Simulation summary

* GaAl2In3N6 [Cm], neutral vacant aluminum site, supercell size: 36 atoms: PBEsol (remark: doubtful: the moment doesn't fit the electron count, so bands are partly filled on this k-mesh) calculated widest DOS gap near the Fermi level EF 0.390 eV, calculated E_gap (HOMO-LUMO) 0.000 eV
* HfSSe, two-dimensional (2D) nanosheet: LDA calculated widest DOS gap near the Fermi level EF 0.532 eV, calculated E_gap (HOMO-LUMO) 0.532 eV
* MoSSe [P-6m2], Sb substituting for S, 1 in 8: r2SCAN calculated widest DOS gap near the Fermi level EF 0.553 eV, calculated E_gap (HOMO-LUMO) 0.000 eV [expt.: MoSSe (P3m1): optical gap = 1.68 eV (film, 1 layer, photoluminescence)]
* monoclinic cesium dihydrogen phosphate [P2_1/m], neutral vacant cesium site, supercell size: 32 atoms: r2SCAN (remark: doubtful: the cell's symmetry or starting geometry may have kept it from a lower structure) calculated widest DOS gap near the Fermi level EF 5.762 eV, calculated E_gap (HOMO-LUMO) 0.000 eV
* 2H-tungsten disulfide, sulfur-site chlorine, (0001)-oriented, in-plane biaxial strain of +2.4%, 1 of 16 sites doped: LDA calculated widest DOS gap near the Fermi level EF 0.455 eV, calculated E_gap (HOMO-LUMO) 0.000 eV [expt.: undoped WS2 (2H, P63/mmc): band gap = 1.4 eV (bulk, indirect)]
* Mo2S3Se [P-3m1], neutral selenium-on-sulfur antisite (site 2 of 3), supercell size: 36 atoms: HSE06@PBE calculated widest DOS gap near the Fermi level EF 1.052 eV, calculated E_gap (HOMO-LUMO) 1.052 eV [expt.: Mo2S3Se (alloy, P63/mmc): optical gap = 1.79 eV (1 layer, photoluminescence)]
* w-boron nitride [P6_3mc], nitrogen-site silicon, 1 of 18 replaced: PBE+D3(BJ) calculated widest DOS gap near the Fermi level EF 3.147 eV, calculated E_gap (HOMO-LUMO) 0.000 eV [expt.: undoped BN (hexagonal, P63/mmc): band gap = 6.4 eV (approximate)]
* ZnIn2S4 [I41/amd], neutral S vacancy, 28-atom cell: PBE0@PBE calculated widest DOS gap near the Fermi level EF 1.965 eV, calculated E_gap (HOMO-LUMO) 1.965 eV [expt.: undoped ZnIn2S4 (phase not stated): band gap = 2.29 eV]
* Al2AsSb [R3m], neutral arsenic-on-antimony antisite, supercell size: 28 atoms: WC calculated widest DOS gap near the Fermi level EF 0.395 eV, calculated E_gap (HOMO-LUMO) 0.395 eV
* SnHfS2Se2 [P3m1], tin-site indium, 1 of 4 replaced: LDA (remark: doubtful: the moment doesn't fit the electron count, so bands are partly filled on this k-mesh) calculated widest DOS gap near the Fermi level EF 0.354 eV, calculated E_gap (HOMO-LUMO) 0.000 eV
* lanthanum yttrium oxide [P1]: HSE06@PBE calculated widest DOS gap near the Fermi level EF 5.255 eV, calculated E_gap (HOMO-LUMO) 5.255 eV
* SiGe [P1]: HSEsol calculated widest DOS gap near the Fermi level EF 0.922 eV, calculated E_gap (HOMO-LUMO) 0.922 eV [expt.: Si0.5Ge0.5 (alloy, amorphous): optical gap = 1.43 eV (film, hydrogenated a-Si,Ge:H, about 50 at.% Ge, magnetron sputtered, Tauc plot)]
* HgZnS2 [Cm]: revTPSS calculated widest DOS gap near the Fermi level EF 0.594 eV, calculated E_gap (HOMO-LUMO) 0.594 eV
* Ga2CuAgO4 [P-6m2], neutral vacant gallium site, supercell size: 32 atoms: HSE06 calculated widest DOS gap near the Fermi level EF 0.745 eV, calculated E_gap (HOMO-LUMO) 0.000 eV, total spin magnetic moment of the cell 3 Bohr magnetons, maximum site-projected spin moment 0.307 Bohr magnetons
* cubic antiperovskite Ca3NBi: r2SCAN calculated widest DOS gap near the Fermi level EF 0.654 eV, calculated E_gap (HOMO-LUMO) 0.654 eV
* GaIn5P6 [P3m1], neutral gallium-on-indium antisite (site 3 of 5), supercell size: 36 atoms: HSE06@PBE calculated widest DOS gap near the Fermi level EF 1.024 eV, calculated E_gap (HOMO-LUMO) 1.024 eV